Task: estimate the PBEsol result for cubic BaPb3Se4 (Pm-3m, cubic).
Answer: mean atomic volume 30.2 Å3/atom

Q: What does PET-OMAD-S (machine-learned potential) give for gamma titanium aluminide (under biaxial strain of -3% in the (001) plane)?
A: The mean atomic volume is 15.3 Å3/atom.

Q: What does PBE give for trigonal ZrSiC2 (P3m1, trigonal)?
A: The mean atomic volume is 13.5 Å3/atom.

Task: estimate the MACE-MPA-0 (machine-learned potential) result for RbNa5 (P-3m1).
Answer: mean atomic volume 45.2 Å3/atom

When InP (F-43m) is measured, the volume is 25.03 Å³/atom (diffraction).
Q: What does GFN1-xTB (tight binding) give for zinc-blende indium phosphide?
A: The mean atomic volume is 26.7 Å3/atom.

Task: estimate the PET-OMAD-S (machine-learned potential) result for B2 IrAl.
Answer: mean atomic volume 13.4 Å3/atom

Task: estimate the PBEsol result for TaIrCo2 (P4/mmm).
Answer: mean atomic volume 12.7 Å3/atom

In the lab, unstrained MgB2 (P6/mmm) shows a volume of 9.68 Å³/atom (diffraction).
Task: estimate the PBEsol result for hexagonal magnesium diboride (+0.8% [0001] uniaxial strain).
Answer: mean atomic volume 9.5 Å3/atom

In the lab, LiI (Fm-3m) shows a volume of 27.00 Å³/atom (diffraction).
Q: What does PBEsol give for NaCl-type lithium iodide?
A: The mean atomic volume is 25.7 Å3/atom.

In the lab, RuTi (Pm-3m) shows a volume of 14.42 Å³/atom (diffraction).
Task: estimate the RPBE result for B2 RuTi (Pm-3m, cubic).
Answer: mean atomic volume 14.9 Å3/atom

Q: What does PET-MAD-S 1.6 (machine-learned potential) give for hexagonal TaNb2CN2 (P-6m2, hexagonal)?
A: The mean atomic volume is 11.1 Å3/atom.

Q: What does PBEsol give for orthorhombic Na5LiS3 (Imm2, orthorhombic)?
A: The mean atomic volume is 21.7 Å3/atom.